Simulation summary

Within Boltzmann equation in PET-OMat, on a structure that the potential relaxed and DFT didn't, CuVO2 (space group R-3m) (temperature: 300) is found to have a mean lattice thermal conductivity at 300 K by the Boltzmann equation in a learned potential of 16.52 W/(m K), a lattice thermal conductivity in its best direction at 300 K by the Boltzmann equation in a learned potential of 23.55 W/(m K), a lattice thermal conductivity in its worst direction at 300 K by the Boltzmann equation in a learned potential of 13.01 W/(m K), a ratio of the best direction's lattice thermal conductivity to the worst's at 300 K by the Boltzmann equation in a learned potential of 1.81, a mean lattice thermal conductivity with one isotope of each element at 300 K by the Boltzmann equation in a learned potential of 16.64 W/(m K) and a mean width of the phonons, as a share of their frequency, at 300 K by the Boltzmann equation in a learned potential of 5.51 %. Within Boltzmann equation in PET-MAD, on a structure that the potential relaxed and DFT didn't, BaCaSi (space group F-43m) (temperature: 300) is found to have a mean lattice thermal conductivity at 300 K by the Boltzmann equation in a learned potential of 3.76 W/(m K), a lattice thermal conductivity in its best direction at 300 K by the Boltzmann equation in a learned potential of 3.76 W/(m K), a lattice thermal conductivity in its worst direction at 300 K by the Boltzmann equation in a learned potential of 3.76 W/(m K), a ratio of the best direction's lattice thermal conductivity to the worst's at 300 K by the Boltzmann equation in a learned potential of 1.00, a mean lattice thermal conductivity with one isotope of each element at 300 K by the Boltzmann equation in a learned potential of 3.78 W/(m K) and a mean width of the phonons, as a share of their frequency, at 300 K by the Boltzmann equation in a learned potential of 3.80 %. Within Boltzmann equation in PET-MAD, on a structure that the potential relaxed and DFT didn't, Nb2SiTe4 (space group P21/c) (temperature: 300) is found to have a mean lattice thermal conductivity at 300 K by the Boltzmann equation in a learned potential of 8.46 W/(m K), a mean lattice thermal conductivity with one isotope of each element at 300 K by the Boltzmann equation in a learned potential of 8.58 W/(m K), a mean width of the phonons, as a share of their frequency, at 300 K by the Boltzmann equation in a learned potential of 1.27 %, a share of the lattice thermal conductivity that is tunnelling between modes at 300 K by the Boltzmann equation in a learned potential of 0.98 %, a share of the heat-carrying phonons' scattering that is by four-phonon collisions at 300 K by the Boltzmann equation in a learned potential of 4.5 % and a free path beyond which half of the heat is carried at 300 K by the Boltzmann equation in a learned potential of 93.7 nm. Within Boltzmann equation in PET-MAD, on a structure that the potential relaxed and DFT didn't, Cs4Ga4Sn12Ge7 (space group P-43n) (temperature: 300) is found to have a mean lattice thermal conductivity at 300 K by the Boltzmann equation in a learned potential of 0.92 W/(m K), a lattice thermal conductivity in its best direction at 300 K by the Boltzmann equation in a learned potential of 0.92 W/(m K), a lattice thermal conductivity in its worst direction at 300 K by the Boltzmann equation in a learned potential of 0.92 W/(m K), a ratio of the best direction's lattice thermal conductivity to the worst's at 300 K by the Boltzmann equation in a learned potential of 1.00, a mean lattice thermal conductivity with one isotope of each element at 300 K by the Boltzmann equation in a learned potential of 0.93 W/(m K) and a mean width of the phonons, as a share of their frequency, at 300 K by the Boltzmann equation in a learned potential of 4.21 %. Within Boltzmann equation in PET-MAD, on a structure that the potential relaxed and DFT didn't, CaSn4Te5 (space group I4/m) (temperature: 300) is found to have a mean lattice thermal conductivity at 300 K by the Boltzmann equation in a learned potential of 1.46 W/(m K), a lattice thermal conductivity in its best direction at 300 K by the Boltzmann equation in a learned potential of 1.91 W/(m K), a lattice thermal conductivity in its worst direction at 300 K by the Boltzmann equation in a learned potential of 1.24 W/(m K), a ratio of the best direction's lattice thermal conductivity to the worst's at 300 K by the Boltzmann equation in a learned potential of 1.54, a mean lattice thermal conductivity with one isotope of each element at 300 K by the Boltzmann equation in a learned potential of 1.47 W/(m K) and a mean width of the phonons, as a share of their frequency, at 300 K by the Boltzmann equation in a learned potential of 7.06 %. Within Boltzmann equation in PET-MAD, on a structure that the potential relaxed and DFT didn't, K4PbGe3 (space group P-43n) (temperature: 300) is found to have a mean lattice thermal conductivity at 300 K by the Boltzmann equation in a learned potential of 0.25 W/(m K), a lattice thermal conductivity in its best direction at 300 K by the Boltzmann equation in a learned potential of 0.25 W/(m K), a lattice thermal conductivity in its worst direction at 300 K by the Boltzmann equation in a learned potential of 0.25 W/(m K), a ratio of the best direction's lattice thermal conductivity to the worst's at 300 K by the Boltzmann equation in a learned potential of 1.00, a mean lattice thermal conductivity with one isotope of each element at 300 K by the Boltzmann equation in a learned potential of 0.25 W/(m K) and a mean width of the phonons, as a share of their frequency, at 300 K by the Boltzmann equation in a learned potential of 5.91 %. CsRbHfTaON3 (space group Pbca) (temperature: 300) was studied in Boltzmann equation in PET-MAD, on a structure that the potential relaxed and DFT didn't, where its mean lattice thermal conductivity at 300 K by the Boltzmann equation in a learned potential equals 1.13 W/(m K), its lattice thermal conductivity in its best direction at 300 K by the Boltzmann equation in a learned potential equals 1.13 W/(m K), its lattice thermal conductivity in its worst direction at 300 K by the Boltzmann equation in a learned potential equals 1.11 W/(m K), its ratio of the best direction's lattice thermal conductivity to the worst's at 300 K by the Boltzmann equation in a learned potential equals 1.02, its mean lattice thermal conductivity with one isotope of each element at 300 K by the Boltzmann equation in a learned potential equals 1.13 W/(m K) and its mean width of the phonons, as a share of their frequency, at 300 K by the Boltzmann equation in a learned potential equals 5.14 %. delafossite CuInO2 (space group R-3m) (temperature: 300, grain: 50) was studied in Boltzmann equation in PET-MAD, on a structure that the potential relaxed and DFT didn't, where its mean lattice thermal conductivity at 300 K by the Boltzmann equation in a learned potential equals 17.81 W/(m K), its lattice thermal conductivity in its best direction at 300 K by the Boltzmann equation in a learned potential equals 24.34 W/(m K), its lattice thermal conductivity in its worst direction at 300 K by the Boltzmann equation in a learned potential equals 14.55 W/(m K), its ratio of the best direction's lattice thermal conductivity to the worst's at 300 K by the Boltzmann equation in a learned potential equals 1.67, its mean lattice thermal conductivity with one isotope of each element at 300 K by the Boltzmann equation in a learned potential equals 18.17 W/(m K) and its mean width of the phonons, as a share of their frequency, at 300 K by the Boltzmann equation in a learned potential equals 1.36 %. CoIrSb6 (space group C2/m) (temperature: 300, grain: 50) was studied in Boltzmann equation in PET-MAD, on a structure that the potential relaxed and DFT didn't, where its mean lattice thermal conductivity at 300 K by the Boltzmann equation in a learned potential equals 13.02 W/(m K), its lattice thermal conductivity in its best direction at 300 K by the Boltzmann equation in a learned potential equals 13.63 W/(m K), its lattice thermal conductivity in its worst direction at 300 K by the Boltzmann equation in a learned potential equals 12.66 W/(m K), its ratio of the best direction's lattice thermal conductivity to the worst's at 300 K by the Boltzmann equation in a learned potential equals 1.08, its mean lattice thermal conductivity with one isotope of each element at 300 K by the Boltzmann equation in a learned potential equals 13.13 W/(m K) and its mean width of the phonons, as a share of their frequency, at 300 K by the Boltzmann equation in a learned potential equals 0.34 %. CuHgO2 (space group C2/m) (temperature: 300, grain: 50) was studied in Boltzmann equation in PET-OMat, on a structure that the potential relaxed and DFT didn't, where its mean lattice thermal conductivity at 300 K by the Boltzmann equation in a learned potential equals 9.55 W/(m K), its lattice thermal conductivity in its best direction at 300 K by the Boltzmann equation in a learned potential equals 17.47 W/(m K), its lattice thermal conductivity in its worst direction at 300 K by the Boltzmann equation in a learned potential equals 1.50 W/(m K), its ratio of the best direction's lattice thermal conductivity to the worst's at 300 K by the Boltzmann equation in a learned potential equals 11.61, its mean lattice thermal conductivity with one isotope of each element at 300 K by the Boltzmann equation in a learned potential equals 9.64 W/(m K) and its mean width of the phonons, as a share of their frequency, at 300 K by the Boltzmann equation in a learned potential equals 2.37 %. KBaSr3MgSbTe4 (space group P4/nmm) (temperature: 300) was studied in Boltzmann equation in PET-MAD, on a structure that the potential relaxed and DFT didn't, where its mean lattice thermal conductivity at 300 K by the Boltzmann equation in a learned potential equals 4.02 W/(m K), its lattice thermal conductivity in its best direction at 300 K by the Boltzmann equation in a learned potential equals 4.96 W/(m K), its lattice thermal conductivity in its worst direction at 300 K by the Boltzmann equation in a learned potential equals 2.13 W/(m K), its ratio of the best direction's lattice thermal conductivity to the worst's at 300 K by the Boltzmann equation in a learned potential equals 2.33, its mean lattice thermal conductivity with one isotope of each element at 300 K by the Boltzmann equation in a learned potential equals 4.10 W/(m K) and its mean width of the phonons, as a share of their frequency, at 300 K by the Boltzmann equation in a learned potential equals 1.38 %. Within Boltzmann equation in PET-MAD, on a structure that the potential relaxed and DFT didn't, K2LiP (space group R3m) (temperature: 300) is found to have a mean lattice thermal conductivity at 300 K by the Boltzmann equation in a learned potential of 1.43 W/(m K), a lattice thermal conductivity in its best direction at 300 K by the Boltzmann equation in a learned potential of 1.61 W/(m K), a lattice thermal conductivity in its worst direction at 300 K by the Boltzmann equation in a learned potential of 1.07 W/(m K), a ratio of the best direction's lattice thermal conductivity to the worst's at 300 K by the Boltzmann equation in a learned potential of 1.51, a mean lattice thermal conductivity with one isotope of each element at 300 K by the Boltzmann equation in a learned potential of 1.44 W/(m K) and a mean width of the phonons, as a share of their frequency, at 300 K by the Boltzmann equation in a learned potential of 5.64 %. YScZnC2 (space group I4mm) (temperature: 300) was studied in Boltzmann equation in PET-MAD, on a structure that the potential relaxed and DFT didn't, where its mean lattice thermal conductivity at 300 K by the Boltzmann equation in a learned potential equals 8.73 W/(m K), its lattice thermal conductivity in its best direction at 300 K by the Boltzmann equation in a learned potential equals 9.16 W/(m K), its lattice thermal conductivity in its worst direction at 300 K by the Boltzmann equation in a learned potential equals 7.87 W/(m K), its ratio of the best direction's lattice thermal conductivity to the worst's at 300 K by the Boltzmann equation in a learned potential equals 1.16, its mean lattice thermal conductivity with one isotope of each element at 300 K by the Boltzmann equation in a learned potential equals 9.01 W/(m K) and its mean width of the phonons, as a share of their frequency, at 300 K by the Boltzmann equation in a learned potential equals 1.82 %. Within Boltzmann equation in PET-MAD, on a structure that the potential relaxed and DFT didn't, MgW6O12 (space group R3) (temperature: 300) is found to have a mean lattice thermal conductivity at 300 K by the Boltzmann equation in a learned potential of 9.42 W/(m K), a lattice thermal conductivity in its best direction at 300 K by the Boltzmann equation in a learned potential of 13.90 W/(m K), a lattice thermal conductivity in its worst direction at 300 K by the Boltzmann equation in a learned potential of 7.17 W/(m K), a ratio of the best direction's lattice thermal conductivity to the worst's at 300 K by the Boltzmann equation in a learned potential of 1.94, a mean lattice thermal conductivity with one isotope of each element at 300 K by the Boltzmann equation in a learned potential of 9.45 W/(m K) and a mean width of the phonons, as a share of their frequency, at 300 K by the Boltzmann equation in a learned potential of 1.39 %. NaCuO2 (space group C2/m) (temperature: 300) was studied in Boltzmann equation in PET-MAD, on a structure that the potential relaxed and DFT didn't, where its mean lattice thermal conductivity at 300 K by the Boltzmann equation in a learned potential equals 16.93 W/(m K), its lattice thermal conductivity in its best direction at 300 K by the Boltzmann equation in a learned potential equals 35.33 W/(m K), its lattice thermal conductivity in its worst direction at 300 K by the Boltzmann equation in a learned potential equals 5.75 W/(m K), its ratio of the best direction's lattice thermal conductivity to the worst's at 300 K by the Boltzmann equation in a learned potential equals 6.15, its mean lattice thermal conductivity with one isotope of each element at 300 K by the Boltzmann equation in a learned potential equals 17.06 W/(m K) and its mean width of the phonons, as a share of their frequency, at 300 K by the Boltzmann equation in a learned potential equals 2.05 %. PdSeS (space group P212121) (temperature: 300) was studied in Boltzmann equation in PET-MAD, on a structure that the potential relaxed and DFT didn't, where its mean lattice thermal conductivity at 300 K by the Boltzmann equation in a learned potential equals 10.90 W/(m K), its mean lattice thermal conductivity with one isotope of each element at 300 K by the Boltzmann equation in a learned potential equals 11.28 W/(m K), its mean width of the phonons, as a share of their frequency, at 300 K by the Boltzmann equation in a learned potential equals 1.18 %, its share of the lattice thermal conductivity that is tunnelling between modes at 300 K by the Boltzmann equation in a learned potential equals 0.63 %, its share of the heat-carrying phonons' scattering that is by four-phonon collisions at 300 K by the Boltzmann equation in a learned potential equals 13.1 % and its free path beyond which half of the heat is carried at 300 K by the Boltzmann equation in a learned potential equals 61.7 nm. Within Boltzmann equation in PET-MAD, on a structure that the potential relaxed and DFT didn't, Ca2YMg2ON3 (space group R3m) (temperature: 300, grain: 20) is found to have a mean lattice thermal conductivity at 300 K by the Boltzmann equation in a learned potential of 7.65 W/(m K), a lattice thermal conductivity in its best direction at 300 K by the Boltzmann equation in a learned potential of 9.30 W/(m K), a lattice thermal conductivity in its worst direction at 300 K by the Boltzmann equation in a learned potential of 4.34 W/(m K), a ratio of the best direction's lattice thermal conductivity to the worst's at 300 K by the Boltzmann equation in a learned potential of 2.14, a mean lattice thermal conductivity with one isotope of each element at 300 K by the Boltzmann equation in a learned potential of 7.77 W/(m K) and a mean width of the phonons, as a share of their frequency, at 300 K by the Boltzmann equation in a learned potential of 1.82 %. Measurements on GeO2 (P42/mnm) find a thermal conductivity of 52.9 W/(m K) (film, 1100 nm, along c, 300 K, time-domain thermoreflectance). GeO2 (space group P2/m) (temperature: 300) was studied in Boltzmann equation in PET-MAD, on a structure that the potential relaxed and DFT didn't, where its mean lattice thermal conductivity at 300 K by the Boltzmann equation in a learned potential equals 27.69 W/(m K), its lattice thermal conductivity in its best direction at 300 K by the Boltzmann equation in a learned potential equals 44.32 W/(m K), its lattice thermal conductivity in its worst direction at 300 K by the Boltzmann equation in a learned potential equals 17.21 W/(m K), its ratio of the best direction's lattice thermal conductivity to the worst's at 300 K by the Boltzmann equation in a learned potential equals 2.58, its mean lattice thermal conductivity with one isotope of each element at 300 K by the Boltzmann equation in a learned potential equals 28.98 W/(m K) and its mean width of the phonons, as a share of their frequency, at 300 K by the Boltzmann equation in a learned potential equals 0.88 %. BaCuO2 (space group P4/mmm) (temperature: 300) was studied in Boltzmann equation in PET-OMat, on a structure that the potential relaxed and DFT didn't, where its mean lattice thermal conductivity at 300 K by the Boltzmann equation in a learned potential equals 3.58 W/(m K), its lattice thermal conductivity in its best direction at 300 K by the Boltzmann equation in a learned potential equals 4.02 W/(m K), its lattice thermal conductivity in its worst direction at 300 K by the Boltzmann equation in a learned potential equals 2.70 W/(m K), its ratio of the best direction's lattice thermal conductivity to the worst's at 300 K by the Boltzmann equation in a learned potential equals 1.49, its mean lattice thermal conductivity with one isotope of each element at 300 K by the Boltzmann equation in a learned potential equals 3.60 W/(m K) and its mean width of the phonons, as a share of their frequency, at 300 K by the Boltzmann equation in a learned potential equals 6.37 %. Within Boltzmann equation in PET-MAD, on a structure that the potential relaxed and DFT didn't, Zn2GeTe4 (space group I-4) (temperature: 300) is found to have a mean lattice thermal conductivity at 300 K by the Boltzmann equation in a learned potential of 5.81 W/(m K), a lattice thermal conductivity in its best direction at 300 K by the Boltzmann equation in a learned potential of 6.21 W/(m K), a lattice thermal conductivity in its worst direction at 300 K by the Boltzmann equation in a learned potential of 5.01 W/(m K), a ratio of the best direction's lattice thermal conductivity to the worst's at 300 K by the Boltzmann equation in a learned potential of 1.24, a mean lattice thermal conductivity with one isotope of each element at 300 K by the Boltzmann equation in a learned potential of 6.00 W/(m K) and a mean width of the phonons, as a share of their frequency, at 300 K by the Boltzmann equation in a learned potential of 0.97 %. GeIr2S3 (space group P21) (temperature: 300, grain: 20) was studied in Boltzmann equation in PET-MAD, on a structure that the potential relaxed and DFT didn't, where its mean lattice thermal conductivity at 300 K by the Boltzmann equation in a learned potential equals 10.52 W/(m K), its lattice thermal conductivity in its best direction at 300 K by the Boltzmann equation in a learned potential equals 12.20 W/(m K), its lattice thermal conductivity in its worst direction at 300 K by the Boltzmann equation in a learned potential equals 8.91 W/(m K), its ratio of the best direction's lattice thermal conductivity to the worst's at 300 K by the Boltzmann equation in a learned potential equals 1.37, its mean lattice thermal conductivity with one isotope of each element at 300 K by the Boltzmann equation in a learned potential equals 10.66 W/(m K) and its mean width of the phonons, as a share of their frequency, at 300 K by the Boltzmann equation in a learned potential equals 0.78 %. Lu2HfS5 (space group C2/m) (temperature: 300) was studied in Boltzmann equation in PET-MAD, on a structure that the potential relaxed and DFT didn't, where its mean lattice thermal conductivity at 300 K by the Boltzmann equation in a learned potential equals 3.80 W/(m K), its lattice thermal conductivity in its best direction at 300 K by the Boltzmann equation in a learned potential equals 6.45 W/(m K), its lattice thermal conductivity in its worst direction at 300 K by the Boltzmann equation in a learned potential equals 1.20 W/(m K), its ratio of the best direction's lattice thermal conductivity to the worst's at 300 K by the Boltzmann equation in a learned potential equals 5.35, its mean lattice thermal conductivity with one isotope of each element at 300 K by the Boltzmann equation in a learned potential equals 3.81 W/(m K) and its mean width of the phonons, as a share of their frequency, at 300 K by the Boltzmann equation in a learned potential equals 1.70 %. Within Boltzmann equation in PET-OMat, on a structure that the potential relaxed and DFT didn't, NiPd4O5 (space group P42/m) (temperature: 300) (remark: without scattering by spins) is found to have a mean lattice thermal conductivity at 300 K by the Boltzmann equation in a learned potential of 42.73 W/(m K), a lattice thermal conductivity in its best direction at 300 K by the Boltzmann equation in a learned potential of 47.76 W/(m K), a lattice thermal conductivity in its worst direction at 300 K by the Boltzmann equation in a learned potential of 40.22 W/(m K), a ratio of the best direction's lattice thermal conductivity to the worst's at 300 K by the Boltzmann equation in a learned potential of 1.19, a mean lattice thermal conductivity with one isotope of each element at 300 K by the Boltzmann equation in a learned potential of 46.55 W/(m K) and a lattice thermal conductivity along a at 300 K by the Boltzmann equation in a learned potential of 40.22 W/(m K). Within Boltzmann equation in PET-MAD, on a structure that the potential relaxed and DFT didn't, CuCdAl3Sb2Te3 (space group P1) (temperature: 300) is found to have a mean lattice thermal conductivity at 300 K by the Boltzmann equation in a learned potential of 6.69 W/(m K), a lattice thermal conductivity in its best direction at 300 K by the Boltzmann equation in a learned potential of 7.03 W/(m K), a lattice thermal conductivity in its worst direction at 300 K by the Boltzmann equation in a learned potential of 6.36 W/(m K), a ratio of the best direction's lattice thermal conductivity to the worst's at 300 K by the Boltzmann equation in a learned potential of 1.11, a mean lattice thermal conductivity with one isotope of each element at 300 K by the Boltzmann equation in a learned potential of 6.79 W/(m K) and a mean width of the phonons, as a share of their frequency, at 300 K by the Boltzmann equation in a learned potential of 1.23 %. Within Boltzmann equation in PET-MAD, on a structure that the potential relaxed and DFT didn't, Zr2O3S (space group Pcca) (temperature: 300) is found to have a mean lattice thermal conductivity at 300 K by the Boltzmann equation in a learned potential of 3.85 W/(m K), a lattice thermal conductivity in its best direction at 300 K by the Boltzmann equation in a learned potential of 5.02 W/(m K), a lattice thermal conductivity in its worst direction at 300 K by the Boltzmann equation in a learned potential of 1.96 W/(m K), a ratio of the best direction's lattice thermal conductivity to the worst's at 300 K by the Boltzmann equation in a learned potential of 2.56, a mean lattice thermal conductivity with one isotope of each element at 300 K by the Boltzmann equation in a learned potential of 3.87 W/(m K) and a mean width of the phonons, as a share of their frequency, at 300 K by the Boltzmann equation in a learned potential of 3.96 %. CdAl2SnSb4 (space group I-4) (temperature: 300) was studied in Boltzmann equation in PET-MAD, on a structure that the potential relaxed and DFT didn't, where its mean lattice thermal conductivity at 300 K by the Boltzmann equation in a learned potential equals 10.89 W/(m K), its lattice thermal conductivity in its best direction at 300 K by the Boltzmann equation in a learned potential equals 11.48 W/(m K), its lattice thermal conductivity in its worst direction at 300 K by the Boltzmann equation in a learned potential equals 9.72 W/(m K), its ratio of the best direction's lattice thermal conductivity to the worst's at 300 K by the Boltzmann equation in a learned potential equals 1.18, its mean lattice thermal conductivity with one isotope of each element at 300 K by the Boltzmann equation in a learned potential equals 11.07 W/(m K) and its mean width of the phonons, as a share of their frequency, at 300 K by the Boltzmann equation in a learned potential equals 0.72 %. KAlSi7P2 (space group P21/m) (temperature: 300) was studied in Boltzmann equation in PET-MAD, on a structure that the potential relaxed and DFT didn't, where its mean lattice thermal conductivity at 300 K by the Boltzmann equation in a learned potential equals 14.09 W/(m K), its lattice thermal conductivity in its best direction at 300 K by the Boltzmann equation in a learned potential equals 19.73 W/(m K), its lattice thermal conductivity in its worst direction at 300 K by the Boltzmann equation in a learned potential equals 5.25 W/(m K), its ratio of the best direction's lattice thermal conductivity to the worst's at 300 K by the Boltzmann equation in a learned potential equals 3.76, its mean lattice thermal conductivity with one isotope of each element at 300 K by the Boltzmann equation in a learned potential equals 14.55 W/(m K) and its mean width of the phonons, as a share of their frequency, at 300 K by the Boltzmann equation in a learned potential equals 0.55 %. Within Boltzmann equation in PET-MAD, on a structure that the potential relaxed and DFT didn't, ordered GeAs1.5P0.5 (space group Pmm2) (temperature: 300) is found to have a mean lattice thermal conductivity at 300 K by the Boltzmann equation in a learned potential of 6.87 W/(m K), a lattice thermal conductivity in its best direction at 300 K by the Boltzmann equation in a learned potential of 11.13 W/(m K), a lattice thermal conductivity in its worst direction at 300 K by the Boltzmann equation in a learned potential of 0.93 W/(m K), a ratio of the best direction's lattice thermal conductivity to the worst's at 300 K by the Boltzmann equation in a learned potential of 11.95, a mean lattice thermal conductivity with one isotope of each element at 300 K by the Boltzmann equation in a learned potential of 6.96 W/(m K) and a mean width of the phonons, as a share of their frequency, at 300 K by the Boltzmann equation in a learned potential of 0.60 %. Mg4VO5 (space group R-3m) (temperature: 300) was studied in Boltzmann equation in PET-OMat, on a structure that the potential relaxed and DFT didn't, where its mean lattice thermal conductivity at 300 K by the Boltzmann equation in a learned potential equals 18.35 W/(m K), its lattice thermal conductivity in its best direction at 300 K by the Boltzmann equation in a learned potential equals 20.42 W/(m K), its lattice thermal conductivity in its worst direction at 300 K by the Boltzmann equation in a learned potential equals 14.21 W/(m K), its ratio of the best direction's lattice thermal conductivity to the worst's at 300 K by the Boltzmann equation in a learned potential equals 1.44, its mean lattice thermal conductivity with one isotope of each element at 300 K by the Boltzmann equation in a learned potential equals 19.73 W/(m K) and its mean width of the phonons, as a share of their frequency, at 300 K by the Boltzmann equation in a learned potential equals 0.93 %. Within Boltzmann equation in PET-MAD, on a structure that the potential relaxed and DFT didn't, Ge2Ta2O9 (space group R-3c) (temperature: 300, grain: 20) is found to have a mean lattice thermal conductivity at 300 K by the Boltzmann equation in a learned potential of 7.42 W/(m K), a lattice thermal conductivity in its best direction at 300 K by the Boltzmann equation in a learned potential of 8.78 W/(m K), a lattice thermal conductivity in its worst direction at 300 K by the Boltzmann equation in a learned potential of 6.74 W/(m K), a ratio of the best direction's lattice thermal conductivity to the worst's at 300 K by the Boltzmann equation in a learned potential of 1.30, a mean lattice thermal conductivity with one isotope of each element at 300 K by the Boltzmann equation in a learned potential of 7.46 W/(m K) and a mean width of the phonons, as a share of their frequency, at 300 K by the Boltzmann equation in a learned potential of 1.70 %. Within Boltzmann equation in PET-MAD, on a structure that the potential relaxed and DFT didn't, Ga3O4 (space group P2/m) (temperature: 300) is found to have a mean lattice thermal conductivity at 300 K by the Boltzmann equation in a learned potential of 7.80 W/(m K), a lattice thermal conductivity in its best direction at 300 K by the Boltzmann equation in a learned potential of 10.83 W/(m K), a lattice thermal conductivity in its worst direction at 300 K by the Boltzmann equation in a learned potential of 4.09 W/(m K), a ratio of the best direction's lattice thermal conductivity to the worst's at 300 K by the Boltzmann equation in a learned potential of 2.65, a mean lattice thermal conductivity with one isotope of each element at 300 K by the Boltzmann equation in a learned potential of 7.84 W/(m K) and a mean width of the phonons, as a share of their frequency, at 300 K by the Boltzmann equation in a learned potential of 2.40 %. Within Boltzmann equation in PET-MAD, on a structure that the potential relaxed and DFT didn't, In14O15 (space group Cm) (temperature: 300) is found to have a mean lattice thermal conductivity at 300 K by the Boltzmann equation in a learned potential of 3.09 W/(m K), a lattice thermal conductivity in its best direction at 300 K by the Boltzmann equation in a learned potential of 4.29 W/(m K), a lattice thermal conductivity in its worst direction at 300 K by the Boltzmann equation in a learned potential of 1.37 W/(m K), a ratio of the best direction's lattice thermal conductivity to the worst's at 300 K by the Boltzmann equation in a learned potential of 3.14, a mean lattice thermal conductivity with one isotope of each element at 300 K by the Boltzmann equation in a learned potential of 3.09 W/(m K) and a mean width of the phonons, as a share of their frequency, at 300 K by the Boltzmann equation in a learned potential of 5.69 %.